Calculated properties

Q: What does PBE give for LiLuIn2 (Fm-3m)?
A: The volume is 23 A^3/atom.

Q: What does r²SCANh give for K<sub>2</sub>HgSiO<sub>4</sub> (I-4)?
A: The volume is 16 A^3/atom.

Task: estimate the PBE result for TlBr (P4/nmm).
Answer: volume 34 A^3/atom
Measurements on TlBr (Pm-3m) find a volume of 31.52 Å³/atom (diffraction).

Q: What does r²SCAN give for Mg<sub>2</sub>Os<sub>4</sub>IrSi<sub>3</sub> (R3m)?
A: The volume is 13 A^3/atom.

Task: estimate the r²SCAN result for BaMgSi (Cmc21).
Answer: volume 29 A^3/atom
Experiment gives BaMgSi (P4/nmm) a volume of 27.88 Å³/atom (diffraction).

Q: What does r²SCAN+U give for Zn<sub>4</sub>FeScO<sub>7</sub> (P3m1)?
A: The volume is 12 A^3/atom.

Task: estimate the r²SCAN result for Li2NiMn3O8 (R-3m).
Answer: volume 10 A^3/atom

Task: estimate the r²SCAN result for NaF (Cmmm).
Answer: volume 14 A^3/atom
Experiment gives NaF (Fm-3m) a volume of 12.49 Å³/atom (341 K, diffraction).

Q: What does r²SCAN+U give for Fe<sub>3</sub>V<sub>3</sub>O<sub>10</sub> (P-1)?
A: The volume is 10 A^3/atom.

Task: estimate the r²SCAN+rVV10 result for NaLi<sub>4</sub>BaSb<sub>3</sub> (P4/mmm).
Answer: volume 24 A^3/atom

Q: What does r²SCAN give for Sr2ZnSi3 (Fmmm)?
A: The volume is 23 A^3/atom.

Q: What does HSEsol give for AgBr2 (R-3m)?
A: The volume is 35 A^3/atom.

Task: estimate the r²SCAN result for Ca<sub>2</sub>BN<sub>2</sub>F (Immm).
Answer: volume 14 A^3/atom
As measured, Ca2BN2F (Pnma) has a volume of 13.91 Å³/atom (diffraction).

Task: estimate the r²SCAN result for Cs2PtAs4 (P42/mmc).
Answer: volume 35 A^3/atom

Task: estimate the r²SCAN+rVV10 result for NaRuWO<sub>6</sub> (R3).
Answer: volume 12 A^3/atom

Q: What does PBE0 give for Rb3ScF6 (Fm-3m)?
A: The volume is 20 A^3/atom.